PBEsol0 predicts that trigonal ordered CuAl0.5Ga0.5Se2 in P-3m1, No. 164 has a calculated smallest valence-to-conduction band gap at the same k-point of 1.931 eV. DFT (r2SCAN) predicts that Pb2HfSnO6 in P4/mmm (at 20 GPa) has a calculated smallest valence-to-conduction band gap at the same k-point of 3.071 eV. MS2 gives 4H-SiC a calculated smallest valence-to-conduction band gap at the same k-point of 3.686 eV. In the lab, SiC (3C, F-43m) shows a smallest direct gap of 6.0 eV (298 K). GLLB-SC predicts that rhombohedral BaTiO3 (biaxially strained by +3% in the (0001) plane) has a calculated smallest valence-to-conduction band gap at the same k-point of 4.863 eV. Experiment gives unstrained BaTiO3 (tetragonal, P4mm) a smallest direct gap of 3.13 eV (single crystal, 298 K, from k^2 extrapolation, optical absorption edge). HSE06@PBE predicts that orthorhombic ordered Hg0.25Zn0.75S0.5Se0.5 in Pmm2, No. 25 has a calculated smallest valence-to-conduction band gap at the same k-point of 1.625 eV. DFT (PBEsol) predicts that ZrTi5N4O6 in Cm (+0.5% biaxial strain in the (001) plane) has a calculated smallest valence-to-conduction band gap at the same k-point of 1.646 eV. DFT (PBEsol) gives monoclinic SnHfSiO6 in P2, No. 3 a calculated smallest valence-to-conduction band gap at the same k-point of 3.477 eV. hybrid DFT (HSE06) predicts that cubic Na2NiF6 in Fm-3m, No. 225 has a calculated smallest valence-to-conduction band gap at the same k-point of 3.960 eV. DFT (r2SCAN) predicts that trigonal ordered In0.75Al0.25P0.75As0.25 in P3m1, No. 156 has a calculated smallest valence-to-conduction band gap at the same k-point of 1.068 eV. DFT (PBE) predicts that monoclinic LuIn3O6 in Cm, No. 8 has a calculated smallest valence-to-conduction band gap at the same k-point of 1.564 eV. GW (G0W0@PBE) gives trigonal BaAg2Se2 in P-3m1, No. 164 a calculated smallest valence-to-conduction band gap at the same k-point of 1.230 eV. PBE+D3(BJ) gives trigonal ordered Ga0.5Al0.5Sb in P3m1, No. 156 a calculated smallest valence-to-conduction band gap at the same k-point of 0.248 eV. DFT (r2SCAN) gives monoclinic ordered Si0.5Ge0.5 in Pm, No. 6 (biaxially strained by -1% in the (001) plane) a calculated smallest valence-to-conduction band gap at the same k-point of 0.598 eV. DFT (PBE) gives ScAl3O6 in P-3m1 a calculated smallest valence-to-conduction band gap at the same k-point of 4.359 eV. HSE06@PBE gives a freestanding sheet of SnTe (uniaxial strain of +0.75% in the sheet plane, transverse to the shortest primitive vector) (remark: doubtful: the k-points may have missed a band edge, or a crossing of bands) a calculated smallest valence-to-conduction band gap at the same k-point of 0.918 eV. HSE06@PBE predicts that a freestanding sheet of ordered InCl0.5Br0.5 has a calculated smallest valence-to-conduction band gap at the same k-point of 3.135 eV. DFT (LDA) predicts that hexagonal AlB7N8 in P-6m2, No. 187 has a calculated smallest valence-to-conduction band gap at the same k-point of 2.606 eV. GW (G0W0@PBE) gives trigonal ordered Ga0.5Al0.5N in P3m1, No. 156 (biaxially strained by +2% in the (0001) plane) a calculated smallest valence-to-conduction band gap at the same k-point of 3.956 eV. DFT (PBEsol) gives rhombohedral K2CdSe2O6 in R-3m, No. 166 (biaxially strained by -0.5% in the (0001) plane) a calculated smallest valence-to-conduction band gap at the same k-point of 3.821 eV. HSE06@PBE predicts that stishovite (SiO2) (+3% uniaxial deformation along [100]) has a calculated smallest valence-to-conduction band gap at the same k-point of 7.393 eV. In the lab, unstrained SiO2 (P42/mnm) shows an optical gap of 8.75 eV (single crystal, 290 K, optical absorption threshold). B3LYP predicts that monoclinic Cd2Pb3Se2Te3 in Cm, No. 8 (in the Cd2Hg3Se2Te3 lattice) has a calculated smallest valence-to-conduction band gap at the same k-point of 1.800 eV. PW91 gives rock-salt GaN in Fm-3m a calculated smallest valence-to-conduction band gap at the same k-point of 2.347 eV. Measurements on GaN (P63mc) find a band gap of 3.4 eV (bulk). PW91 predicts that zinc-blende InP in F-43m, No. 216 has a calculated smallest valence-to-conduction band gap at the same k-point of 0.392 eV. Experimentally, it has a band gap of 1.35 eV (300 K). HSE06@PBE predicts that hexagonal BaS in P63/mmc, No. 194 (under uniaxial strain of +2.4% in the [1-100] direction, other dimensions fixed) has a calculated smallest valence-to-conduction band gap at the same k-point of 3.367 eV. As measured, unstrained BaS (NaCl structure, Fm-3m) has a smallest direct gap of 3.94 eV (2 K, at X).